Simulation summary

[r2SCAN+D3(BJ)] TiClI2 (Ama2), neutral Ti vacancy, 32-atom cell (remark: doubtful: the average over energy may be far from the value at the Fermi level itself, and can even change the other way): density of states within about 0.4 eV of the Fermi level = 0.356 states/eV per atom, spin polarisation near the Fermi level = 54.90 %
[optPBE-vdW] Pd₃In (Pm3̄m, No. 221), Ge_In, 1 out of 8: density of states within about 0.4 eV of the Fermi level = 0.766 states/eV per atom
[MACE-MPA-0 (machine-learned potential)] SrIrZnSn (R3m) (remark: without LO-TO splitting): top optical phonon = 176 cm⁻¹
[DFT-r2SCAN] Ga5Al7 (C2/m), (100) surface, 13.1 Å film: surface energy = 0.67 J/m²
[DFT-r2SCAN] La6GeTe3S2 (C2/m), (010) surface, 19.3 Å film: mean distance to the nearest neighbour = 3.026 Å, distance between the film's outermost nuclei = 17.87 Å, shortest distance between two atoms = 2.896 Å
[DFT-PBEsol] AgAl₆ (I4/mmm, No. 139): density of states within about 0.2 eV of the Fermi level = 0.361 states/eV per atom
[BEEF-vdW] LiBr (P4₂/mnm, No. 136), S_Br, 1 out of 16: theoretical widest gap near the Fermi level = 3.985 eV, theoretical gap between filled and empty levels = 0.841 eV [observed: undoped LiBr (Fm-3m): optical gap 7.2 eV (lowest absorption peak)]
[DFT-PBEsol] Co₂B (I4/mcm, No. 140), Mg_Co, 1 out of 16: density of states within about 0.4 eV of the Fermi level = 0.994 states/eV per atom, spin polarisation near the Fermi level = -41.30 %, net spin moment of the cell = 12.07 μB, largest spin moment on one atom = 1.224 μB